{"compound": "α-GaPO4", "method": "r2SCAN meta-GGA", "high-frequency relative permittivity": 2.60, "lowest optical phonon frequency [cm^-1]": 53, "maximum zone-center phonon frequency with LO-TO splitting [cm^-1]": 1193, "inverse effective dielectric constant (1/ε∞ − 1/ε_0)": 0.205, "observed": "electronic permittivity 2.57 (optical)"}
{"compound": "BaBeF4", "space_group": "I41/amd", "method": "r2SCAN meta-GGA", "high-frequency relative permittivity": 2.05}
{"compound": "ZnGeS2", "space_group": "Pnma", "method": "r2SCAN meta-GGA", "high-frequency relative permittivity": 6.84, "frequency of the lowest-lying optic mode at the zone centre [cm^-1]": 28, "maximum zone-center phonon frequency with LO-TO splitting [cm^-1]": 378}
{"compound": "BaCu2O4", "space_group": "I4_1/a", "method": "r2SCAN meta-GGA", "high-frequency relative permittivity": 8.26, "frequency of the lowest-lying optic mode at the zone centre [cm^-1]": 111, "maximum zone-center phonon frequency with LO-TO splitting [cm^-1]": 676}
{"compound": "SrGe2Se3", "space_group": "P-3m1", "method": "r2SCAN meta-GGA", "high-frequency relative permittivity": 13.48}
{"compound": "Na3IrF6", "space_group": "R-3", "method": "r2SCAN meta-GGA", "high-frequency relative permittivity": 2.15}
{"compound": "Li2PbSiO4", "space_group": "I-42m", "method": "r2SCAN meta-GGA", "high-frequency relative permittivity": 4.05, "frequency of the lowest-lying optic mode at the zone centre [cm^-1]": 91, "maximum zone-center phonon frequency with LO-TO splitting [cm^-1]": 950, "mean polar phonon frequency [cm^-1]": 99}
{"compound": "CaHg2B6O12", "space_group": "C2", "method": "HSE06 hybrid DFT", "high-frequency relative permittivity": 2.77, "frequency of the lowest-lying optic mode at the zone centre [cm^-1]": 25, "maximum zone-center phonon frequency with LO-TO splitting [cm^-1]": 1600}